Volume, by material and method

Ba2BiInSe5 (Cmc21). Measurements give 30.29 Å³/atom (293 K, diffraction). Calculations give 31.07 Å³/atom with DFT-r2SCAN, 29.57 Å³/atom with DFT-PBEsol and 28.58 Å³/atom with DFT (LDA).

Pr4NS3Cl3 (P63mc). In the lab it is 23.27 Å³/atom (diffraction). Calculations give 24.17 Å³/atom with DFT-r2SCAN.

starkeyite (MgSO4·4H2O). Experiment gives 8.84 Å³/atom (diffraction). Calculations give 8.46 Å³/atom with r²SCAN+rVV10.

parageorgbokiite (Cu5O2(SeO3)2Cl2). Measurements give 14.04 Å³/atom (diffraction) and 13.49 Å³/atom (diffraction). Calculations give 13.68 Å³/atom with r²SCAN+U and 13.65 Å³/atom with DFT-r2SCAN.

pyrochlore Nd2Pt2O7. Measurements give 12.80 Å³/atom (diffraction). Calculations give 12.71 Å³/atom with DFT-HSE06, 12.88 Å³/atom with DFT-r2SCAN and 12.78 Å³/atom with r²SCAN+rVV10.

B2 PrMg. Experiment gives 29.61 Å³/atom (diffraction), 29.14 Å³/atom (diffraction) and 29.21 Å³/atom (diffraction). Calculations give 30.16 Å³/atom with DFT-r2SCAN.

ZnRh2O4 (Fd-3m). Experiment gives 11.12 Å³/atom (diffraction). Calculations give 10.95 Å³/atom with DFT-PBEsol, 11.43 Å³/atom with DFT-PBE and 10.66 Å³/atom with DFT (LDA).

Au(SeO3)Cl (P-1). Measurements give 17.79 Å³/atom (diffraction). Calculations give 17.53 Å³/atom with r²SCAN+rVV10.